Computed values

According to MACE-MPA-0 (machine-learned potential), Sc2TeS (space group #194) ((0001) plane strained biaxially by -3.6%) has a mean atomic volume of 20.3 Å³ per atom. At the PET-OMat-S (machine-learned potential) level, Co4N (space group #221) (-2% [111] uniaxial strain) shows a mean atomic volume of 10.2 Å³ per atom. According to GFN1-xTB (tight binding), B3 BeTe has a mean atomic volume of 21.4 Å³ per atom. At the PBEsol level, Zr2AuGa (space group Cmmm) shows a mean atomic volume of 18.6 Å³ per atom. At the MACE-MPA-0 (machine-learned potential) level, Cs2ScAlTe4 (space group #5) shows a mean atomic volume of 44.3 Å³ per atom. According to HSE12s, Zr6Al3CN2 (space group #12) has a mean atomic volume of 16.5 Å³ per atom. At the r²SCAN level, sphene (CaTiSiO5) (space group #15) shows a mean atomic volume of 11.5 Å³ per atom. In the lab, CaTiSiO5 (C2/c) shows a volume of 12.44 Å³/atom (diffraction). At the PBEsol level, Sr3Al2As4 (space group #15) ((100) plane strained biaxially by +0.75%) shows a mean atomic volume of 26.6 Å³ per atom.